## Cd4SSeTe2 [Cm, #8]
PBEsol results
lattice parameter a: 14.62 Å
unit cell dimension b: 4.401 Å
lattice parameter c: 7.623 Å
mass per unit volume: 5.608 g/cm3
avg. NN distance r_NN: 2.626 Å
β angle of the conventional unit cell: 100.0 deg

## CdGaInO4 [R3m, #160]
PBEsol results
lattice parameter a: 3.378 Å
lattice parameter c: 27.04 Å
mass per unit volume: 6.729 g/cm3
avg. NN distance r_NN: 2.037 Å
mean separation ⟨d⟩ between gallium and its 5 closest neighbors: 1.949 Å

## CoSiV [F-43m, #216], Ge_Si center, 1 in every 8 substituted
PBE results
lattice parameter a: 5.429 Å
average bond length at the dopant site (4 nearest neighbors): 2.381 Å
relative variation of the volume per atom: 0.671 %

## As2GaIn3Sb2 [Cm, #8]
r2SCAN results
lattice parameter a: 14.59 Å
unit cell dimension b: 4.401 Å
lattice parameter c: 7.646 Å
mass per unit volume: 5.546 g/cm3
avg. NN distance r_NN: 2.606 Å
β angle of the conventional unit cell: 99.96 deg

## Mg3Se4Zn [Cm, #8]
r2SCAN results
lattice parameter a: 15.32 Å
unit cell dimension b: 4.156 Å
lattice parameter c: 7.208 Å
mass per unit volume: 3.723 g/cm3
avg. NN distance r_NN: 2.513 Å
β angle of the conventional unit cell: 118.0 deg

## C2SiTi [P6_3mc, #186]
PBEsol results
lattice parameter a: 3.169 Å
lattice parameter c: 10.64 Å
mass per unit volume: 3.589 g/cm3
avg. NN distance r_NN: 1.928 Å
smallest interatomic separation: 1.902 Å

## Al4CuRu [I422, #97]
PBEsol results
lattice parameter a: 5.953 Å
lattice parameter c: 5.116 Å
mass per unit volume: 4.993 g/cm3
avg. NN distance r_NN: 2.548 Å
smallest interatomic separation: 2.548 Å

## ReTe2 [Pa-3, #205]
PBE results
lattice parameter a: 6.540 Å
mass per unit volume: 10.48 g/cm3
avg. NN distance r_NN: 2.695 Å
smallest interatomic separation: 2.695 Å
lab value: ReTe2 (orthorhombic, Pbca): density 9.712 g/cm³ (calculated from lattice constants)

## NbS2Se2W [P-6m2, #187]
PBE+D3(BJ) results
lattice parameter a: 3.274 Å
lattice parameter c: 12.40 Å

## Mo2P4TaW [Pmm2, #25], B_P center (next to 2 Mo and 4 Ta), with 6.25% boron
r2SCAN results
lattice parameter a: 3.198 Å
unit cell dimension b: 3.245 Å
lattice parameter c: 11.25 Å
average bond length at the dopant site (6 nearest neighbors): 2.393 Å
relative variation of the volume per atom: -1.336 %

## ZrTa5C6 [P-3m1], B substituting for C (site 1 of 3), 1 in 24
r2SCAN results
lattice parameter a: 3.184 Å
lattice parameter c: 15.62 Å
average bond length at the dopant site (6 nearest neighbors): 2.252 Å
relative variation of the volume per atom: 0.343 %

## Mg2GaAl3O8 [R-3m], Co substituting for Al, 1 in 6
r2SCAN results
lattice parameter a: 5.740 Å
lattice parameter c: 14.22 Å
average bond length at the dopant site (6 nearest neighbors): 1.938 Å
relative variation of the volume per atom: -0.025 %

## InTe [R3m], P substituting for Te (site 2 of 2), 1 in 14
r2SCAN+D3(BJ) results
lattice parameter a: 4.311 Å
lattice parameter c: 26.05 Å
average bond length at the dopant site (3 nearest neighbors): 2.528 Å
relative variation of the volume per atom: -2.795 %

## Co2GeNiSi [P-6m2, #187]
PBE results
lattice parameter a: 3.790 Å
lattice parameter c: 4.981 Å
mass per unit volume: 7.431 g/cm3
avg. NN distance r_NN: 2.358 Å
smallest interatomic separation: 2.188 Å

## MgZnO2 [P4/mmm]
PBEsol results
lattice parameter a: 3.004 Å
lattice parameter c: 4.238 Å
mass per unit volume: 5.284 g/cm3
avg. NN distance r_NN: 2.119 Å
smallest interatomic separation: 2.119 Å

## zinc-blende AlP [F-43m], S substituting for P, 1 in 27
r2SCAN results
lattice parameter a: 5.467 Å
average bond length at the dopant site (4 nearest neighbors): 2.438 Å
relative variation of the volume per atom: -0.357 %

## C4Si3Sn [R3m, #160], N_C center (site 1 of 2), at a (111) biaxial strain of -0.5% (ordered structure's axes), site fraction 1/16
PBEsol results
lattice parameter a: 6.364 Å
lattice parameter c: 7.830 Å
average bond length at the dopant site (4 nearest neighbors): 1.979 Å
relative variation of the volume per atom: -0.213 %

## O3SeZr2 [Pmm2, #25], vanadium at the Zr position (next to 6 O), 1 in every 8 substituted
PBE results
lattice parameter a: 3.971 Å
unit cell dimension b: 7.228 Å
lattice parameter c: 7.538 Å
average bond length at the dopant site (6 nearest neighbors): 2.048 Å
relative variation of the volume per atom: -1.534 %

## Al4As5Ga [Cm, #8]
r2SCAN results
lattice parameter a: 13.31 Å
unit cell dimension b: 4.016 Å
lattice parameter c: 9.828 Å
mass per unit volume: 4.014 g/cm3
avg. NN distance r_NN: 2.456 Å
β angle of the conventional unit cell: 119.5 deg

## MgO2Sn [P2_1/m, #11]
PBE+D3(BJ) results
lattice parameter a: 7.210 Å
unit cell dimension b: 4.117 Å
lattice parameter c: 9.316 Å

## AlInN2 [P3m1, #156]
PBE results
lattice parameter a: 3.336 Å
lattice parameter c: 5.500 Å

## RbNbO3 [P4mm]
PBE results
lattice parameter a: 3.845 Å
lattice parameter c: 5.747 Å

## AuNi2Sn [Fm-3m, #225]
PBEsol results
lattice parameter a: 6.105 Å
mass per unit volume: 12.64 g/cm3
avg. NN distance r_NN: 2.643 Å
smallest interatomic separation: 2.643 Å

## GaIn3Se4 [P3m1, #156], P_Se center (site 2 of 4), 1 in every 16 substituted
PBE+D3(BJ) results
lattice parameter a: 3.979 Å
lattice parameter c: 16.35 Å
average bond length at the dopant site (3 nearest neighbors): 2.505 Å
relative variation of the volume per atom: -1.134 %

## O6SiSnZn2 [R3, #146], Ag_Zn center (3-fold site), 1 in every 8 substituted
r2SCAN results
lattice parameter a: 5.087 Å
lattice parameter c: 13.87 Å
average bond length at the dopant site (3 nearest neighbors): 2.152 Å
relative variation of the volume per atom: 2.262 %

## Cd5S3Se2 [R3m, #160]
PBE results
lattice parameter a: 4.269 Å
lattice parameter c: 52.35 Å
mass per unit volume: 4.921 g/cm3
avg. NN distance r_NN: 2.598 Å
smallest interatomic separation: 2.566 Å

## Al2GaInN4 [Pm, #6], C_N center (next to 3 Al and 1 Ga), with 25% carbon
PBE results
lattice parameter a: 5.440 Å
unit cell dimension b: 3.182 Å
lattice parameter c: 5.818 Å
average bond length at the dopant site (4 nearest neighbors): 2.058 Å
relative variation of the volume per atom: 3.662 %

## GaO4YZn [R3m, #160], Ag_Zn center, 1 in every 4 substituted
PBEsol results
lattice parameter a: 3.478 Å
lattice parameter c: 25.03 Å
average bond length at the dopant site (4 nearest neighbors): 2.200 Å
relative variation of the volume per atom: 1.928 %

## CoP2 [P2_1/c, #14]
PBE results
lattice parameter a: 5.540 Å
unit cell dimension b: 5.545 Å
lattice parameter c: 5.613 Å
mass per unit volume: 5.112 g/cm3
avg. NN distance r_NN: 2.212 Å
β angle of the conventional unit cell: 114.4 deg
lab value: a = 5.55, b = 5.54, c = 5.61 Å (powder, on the paper's own axes), density 5.08 g/cm³ (monoclinic, 300 K)

## Ag2Sr [Imma, #74]
r2SCAN results
lattice parameter a: 4.818 Å
unit cell dimension b: 7.711 Å
lattice parameter c: 8.257 Å
lab value: a = 4.817, b = 7.71, c = 8.263 Å (diffraction, on the paper's own axes)

## CuSi2Zr [P4/nmm, #129], Hf_Zr center, with 12.5% hafnium
r2SCAN results
lattice parameter a: 3.688 Å
lattice parameter c: 9.071 Å
average bond length at the dopant site (12 nearest neighbors): 2.858 Å
relative variation of the volume per atom: -0.336 %

## ScBN2 [C2/m]
PBE results
lattice parameter a: 11.18 Å
unit cell dimension b: 2.700 Å
lattice parameter c: 5.488 Å
mass per unit volume: 3.730 g/cm3
avg. NN distance r_NN: 1.652 Å
β angle of the conventional unit cell: 115.7 deg